Simulation summary

PBEsol gives SrAuBi [P4/nmm] a formation energy of -0.64 eV per atom.
When Au1 I4 O12 Rb1 (C2) is measured, the volume is 16.34 Å³/atom (293 K, diffraction). PBEsol predicts that Au1 I4 O12 Rb1 [C2, monoclinic] has a volume of 16.0 Å³ per atom.
PBEsol gives MnAu2Sn [Fm-3m] (+1.5% uniaxial strain along [111]) a computed band gap of 0.00 eV.
r2SCAN predicts that ZrMnO4 (zirconium manganese oxide) [P21/c, monoclinic] (remark: doubtful) has an electron effective mass of 0.66 electron masses.
r2SCAN predicts that GdAgS2 (gadolinium silver sulfide) [R-3m, rhombohedral] has an electron effective mass of 1.01 electron masses.
rMS-RPBEl gives YPd2Zn intermetallic [P63/mmc, hexagonal] a formation energy of -0.80 eV per atom.
MS-B86bl gives Al2 As1 Cu1 Se2 [I-4m2, tetragonal] (on the lattice of CuAl2PSe2) an electron effective mass of 0.22 electron masses.
PBEsol predicts that Sc3Ir2Ag3 [P-62m] has a bulk modulus of 120 GPa.